Calculated properties

[r2SCAN] NaAg7Ga8Se8S8 (P1), (1-21) surface: γ_surf = 0.40 J m-2
[revTPSS] YGe64 (P-43m): mean atomic volume = 24.2 Å^3/atom
[r2SCAN] BaCuO2 (Cmcm): shear modulus = 37 GPa, Young's modulus E = 96 GPa
[r2SCAN] La3Ir2Cu (Pnma): shear modulus = 19 GPa, Young's modulus E = 52 GPa
[r2SCAN+rVV10] Ag2In2SeS3 (C2): mean atomic volume = 25.0 Å^3/atom
[r2SCAN] Pr2NiGa12 (P4/nbm), (201) surface, spin polarization neglected: γ_surf = 0.96 J m-2
[r2SCAN] Zr3OsO (Cmcm), (010) surface: electron work function = 3.38 eV
[r2SCAN] BaMn2As2 (I4/mmm): ρ_calc = 5.63 g/cm^3, energy above the convex hull of competing phases = -182 meV/atom, cohesion energy = 3.84 eV per atom
[r2SCAN] ScHfSb (I4/mmm): magnetic moment per atom = 0.00 μB per atom
[a hybrid's calculation of manganese's light (HSE06 ΔSCF on r2SCAN+U's structure, scaled to measurement)] CaBiS2I (C2/m): Mn²⁺ photoluminescence (PL) energy = 1.939 eV
[HSE06 with spin-orbit coupling] Pd3Bi2S2 (I213): computed energy band gap = 0.00 eV
[r2SCAN+rVV10] Pb4SnTe5 (R-3m), (10-110) surface: electron affinity χ from a semilocal functional = 3.66 eV, ionization potential (semilocal DFT) = 4.44 eV
[r2SCANh] Ag8Zn16GaAl7O32 (I-42m): magnetic moment per atom = 0.00 μB per atom
[the study of a defect (r2SCAN+rVV10, against HSE06's band edges)] ordered In0.2Ga0.8Sb (R3m), Co dopant on a Ga site (Co_Ga): E_form (mid-gap Fermi level, growth conditions favoring the defect) = 1.13 eV
[r2SCAN] PrY31Ag32 (Im-3m): E_f = -0.32 eV per atom
[HSE06] AgTaO3 (R-3c): computed direct gap Eg^dir = 3.55 eV
[r2SCAN] Hf7W(P2O7)8 (P1) (remark: the magnetic order is undecided): magnetic moment per atom = 0.03 μB per atom
[the study of adsorption in HSE06+D4 (starting from r2SCAN's structures)] Ir6ZnAl5 (Cmmm), (010) surface (remark: on one of two sides that nearly tie): energy of adsorption of hydrogen from D4-corrected HSE06 = -0.78 eV, energy of adsorption of sulfur from D4-corrected HSE06 = -1.90 eV, E_ads(H) − E_ads(S) (HSE06+D4) = 1.12 eV
[r2SCAN] Cu2Sn (P63/mmc): magnetic moment per atom = 0.00 μB per atom
[r2SCAN] Ba2GeO4 (Pna21), (010) surface: γ_surf = 0.76 J m-2
[r2SCAN] Ag16PtTa15O48 (R-3): E_f = -2.10 eV per atom
[r2SCAN+rVV10] NaAgTe (Pnma), (201) surface: γ_surf = 0.49 J m-2
[r2SCAN] NaAg2CuTe2 (C2/m): high-frequency dielectric constant ε∞ (r2SCAN) = 8.38
[derived from a search for surface states (r2SCAN)] MgZrO3 (R-3) (remark: may differ on a face or cut of like energy): fraction of the bulk semilocal band gap retained at the surface = 100 %
[r2SCAN+U] YCrO3 (Pnma): ρ_calc = 5.73 g/cm^3, energy above the convex hull of competing phases = -59 meV/atom; vs experiment: density = 5780 kg/m³
[HSE06] Nb2O3 (C2/c): computed energy band gap = 0.00 eV
[r2SCAN] ScZn2 (P63/mmc): mean atomic volume = 16.5 Å^3/atom
[r2SCAN] Li2MnSnO4 (I-4m2): E_f = -1.99 eV per atom
[PBEsol] ZrTc2 (P63/mmc), (10-10) surface: γ_surf = 2.66 J m-2
[r2SCAN] Ca2Rh3Si (R-3m): shear modulus = 56 GPa, Young's modulus E = 147 GPa
[HSE06] C4N5S3 (P21/c): computed direct gap Eg^dir = 0.59 eV
[HSE06] AgCd3GaS5 (P1): computed energy band gap = 2.12 eV